According to HSE06, trigonal GaSb₃As₄ in P-3m1 (remark: without LO-TO splitting) has an ω_max(Γ) of 194 1/cm.
At the Stillinger-Weber (force field) level, tetragonal Cd₄SSe₂Te in P-4m2 (external pressure of 6 GPa) (remark: without LO-TO splitting) shows an ω_max(Γ) of 394 1/cm.
According to PBEsol, monoclinic AlB₄N₃P₂ in Cm (remark: without LO-TO splitting) has an ω_max(Γ) of 1111 1/cm.
According to BEEF-vdW, tetragonal InGa₂AlAs₄ in I-42m (remark: without LO-TO splitting) has an ω_max(Γ) of 347 1/cm.
According to r2SCAN, monoclinic HgZn₂Se₃ in C2 (remark: without LO-TO splitting) has an ω_max(Γ) of 234 1/cm.
At the PET-OMAD-S (machine-learned potential) level, ZnGa2SiAs4 in I-42m (-1% biaxial strain in the (100) plane) (remark: without LO-TO splitting) shows an ω_max(Γ) of 382 1/cm.
At the PBEsol level, tetragonal CoNi₂In₃ in P4/mmm (remark: without LO-TO splitting) shows an ω_max(Γ) of 197 1/cm.
According to rVV10, YFI2 in P63/mmc (+3% biaxial strain in the (11-20) plane, other dimensions held) (remark: without LO-TO splitting) has an ω_max(Γ) of 277 1/cm.
According to r2SCAN, orthorhombic WP₂ (tungsten diphosphide) in Cmc2₁ ((001) in-plane biaxial strain of -1%) (remark: without LO-TO splitting) has an ω_max(Γ) of 551 1/cm. In experiments on unstrained WP2 (Cmc21), the highest zone-centre phonon is 550 cm⁻¹ (single crystal, Raman scattering).
According to HSE06, hexagonal La₂Ni₂SiAs in P-6m2 (remark: without LO-TO splitting) has an ω_max(Γ) of 285 1/cm.
At the PBEsol level, trigonal KInS₂ in P3m1 (remark: without LO-TO splitting) shows an ω_max(Γ) of 286 1/cm.
At the PBEsol level, tetragonal Ag₂ZnPbS₄ in I-4 ((001) biaxial strain, ε_∥ = -1.5%, ε_⊥ = 0) (remark: without LO-TO splitting) shows an ω_max(Γ) of 309 1/cm.
At the MACE-MPA-0 (machine-learned potential) level, delta-Al₃Ni₂ (shear strain of +0.75% between the [0001] and [11-20] directions) (remark: without LO-TO splitting) shows an ω_max(Γ) of 361 1/cm.
According to PET-OMat-S (machine-learned potential), ZnHg2S3 in Cc (remark: without LO-TO splitting) has an ω_max(Γ) of 290 1/cm.
At the PET-OMat-S+D3(BJ) (machine-learned potential) level, wurtzite MgSe in P63mc (remark: without LO-TO splitting) shows an ω_max(Γ) of 297 1/cm.
At the r2SCAN level, ScZnRhO4 in Imma (+1.5% biaxial strain in the (100) plane) (remark: without LO-TO splitting) shows an ω_max(Γ) of 638 1/cm.